When PtNiS2 (No. 47) (+3% (001) biaxial strain, out-of-plane dimension fixed) is calculated with PBEsol (remark: doubtful), the average DOS within approximately ±0.2 eV of the Fermi level is 0.205 states/eV per atom and the average electron speed at the Fermi level is 2.287 10⁵ m/s.
When BiSb3S3Te3 (No. 160) is calculated with PBE+D3(BJ), the lattice parameter a is 4.115 angstrom, the unit-cell parameter c is 56.93 angstrom, the ρ_calc is 6.285 g cm⁻³, the average distance from each atom to its closest neighbor is 2.851 angstrom, the shortest Bi–X distance (X in the first shell) is 2.746 angstrom and the distance from bismuth to the furthest atom in its first coordination sphere is 2.746 angstrom.
We ran PET-MAD-S 1.6 (machine-learned potential) on LaAlInN3 (No. 156) (at the lattice parameters of YAlInN3) (remark: without LO-TO splitting) and found that its highest optical phonon frequency at Γ is 661 cm-1.
When CdCrS2 (No. 160) (at the lattice parameters of CdCrSe2) is calculated with r2SCAN, the average DOS within approximately ±0.2 eV of the Fermi level is 0.588 states/eV per atom, the average electron speed at the Fermi level is 2.497 10⁵ m/s, the spin polarisation near the Fermi level is 100 % and the largest single-site spin moment (m_max) is 3.760 μ_B.
When Pd3Al (No. 221) is calculated with LAK, the calculated bandgap is 0.00 eV.
We ran SevenNet-l3i5 (machine-learned potential) on Fe2Ag4GaSi (No. 166) and found that its elastic tensor component C11 is 143.1 GPa, its elastic tensor component C12 is 105.2 GPa, its elastic tensor component C13 is 88.67 GPa, its elastic tensor component C33 is 151.7 GPa and its elastic tensor component C44 is 6.27 GPa.
We ran PBEsol on SrCaTa2O6 (No. 44) and found that its V/N is 12.6 Å³/atom.
When Hg2TeS (No. 166) is calculated with r2SCAN (remark: doubtful), the formation energy per atom is -0.01 eV/atom.
We ran vdW-DF-cx on TlIn2 (No. 191) (remark: doubtful: differences from other cells or methods may come from unequal k-meshes, smearings or other settings; without LO-TO splitting) and found that its highest optical phonon frequency at Γ is 113 cm-1.
When Al3P2As (No. 156) ([0001] axis strained by +1.5%, remaining dimensions unchanged) is calculated with LDA, the elastic strain energy is 2.372 meV/atom and the uniaxial stress (tension positive) is 2.422 GPa.
When Si2CO6 (C222) is calculated with revPBE (remark: doubtful), the hole eff. mass (directional harmonic avg.) is 2.362 m0.
We ran PBE on CdSnO3 (C2/m) (+1.2% uniaxial strain along [010]) and found that its elastic strain energy is 1.064 meV/atom and its uniaxial stress (tension positive) is 1.950 GPa.
We ran WC on WP (tungsten phosphide) (No. 187) (under biaxial strain of +3% in the (0001) plane) and found that its average DOS within approximately ±0.2 eV of the Fermi level is 0.470 states/eV per atom, its average electron speed at the Fermi level is 5.835 10⁵ m/s, its elastic strain energy is 29.68 meV/atom and its average in-plane stress (tensile positive) is 10.89 GPa.
When In2Cu (No. 225) is calculated with PBEsol, the softest optical mode frequency at q = 0 (negative if unstable) is 124.8 cm-1.
We ran PBE+D3(BJ) on 2H-tin(IV) sulfide (uniaxial strain ε = +1% along [1-100]) and found that its elastic strain energy is 0.759 meV/atom and its uniaxial stress (tension positive) is 1.119 GPa.
We ran PBEsol on Bi3Sb5 (No. 160) (under biaxial strain of +0.75% in the (0001) plane) and found that its (0001) out-of-plane strain is -0.796 %.
We ran PBE+D3(BJ) on Zn2AsBr (P2) (-0.8% biaxial strain in the (001) plane) and found that its distance from arsenic to the furthest atom in its first coordination sphere is 2.529 angstrom and its (001) out-of-plane strain is 0.511 %.
We ran rev-vdW-DF2 on GaB3N4 (No. 44) (at 3 gigapascals) (remark: doubtful) and found that its hole eff. mass (directional harmonic avg.) is 0.754 m0.
When GaSe (gallium(II) selenide) (No. 194) (under biaxial strain of +3% in the (11-20) plane) is calculated with PET-OMAD-S (machine-learned potential), the elastic strain energy is 12.34 meV/atom and the average in-plane stress (tensile positive) is 3.180 GPa.
We ran PBE on YMn6Sn6 (Y166) (No. 191) (uniaxial strain ε = +2.4% along [0001]) and found that its lattice parameter a is 5.434 angstrom, its unit-cell parameter c is 9.206 angstrom, its ρ_calc is 7.976 g cm⁻³, its average distance from each atom to its closest neighbor is 2.780 angstrom, its shortest Mn–X distance (X in the first shell) is 2.717 angstrom and its distance from manganese to the furthest atom in its first coordination sphere is 2.823 angstrom. When unstrained YMn6Sn6 (P6/mmm) is measured, a = 5.535, c = 9.03 Å.
When Mo2Co2NiSi4 (No. 156) (+3% (0001) biaxial strain, out-of-plane dimension fixed) is calculated with LAK (remark: doubtful: the k-mesh, or the interpolation on it, may be too coarse), the average DOS within approximately ±0.2 eV of the Fermi level is 0.619 states/eV per atom.
When elpasolite Cs2NaScBr6 (No. 225) is calculated with PBEsol, the softest optical mode frequency at q = 0 (negative if unstable) is 13.03 cm-1, the relative permittivity ε_r (electronic contribution, averaged over directions) is 3.409, the zero-frequency electronic refractive index (directional average) is 1.846 and the optical birefringence (extraordinary minus ordinary) is 0.000.
We ran PBE on A-type scandia (remark: without LO-TO splitting) and found that its highest optical phonon frequency at Γ is 536 cm-1. When Sc2O3 (Ia-3) is measured, the highest zone-centre phonon is 669 cm⁻¹ (powder, Raman).
When RbGdMo2O8 (rubidium gadolinium bis(molybdate)) (No. 15) is calculated with PBE+U, the V/N is 14.2 Å³/atom.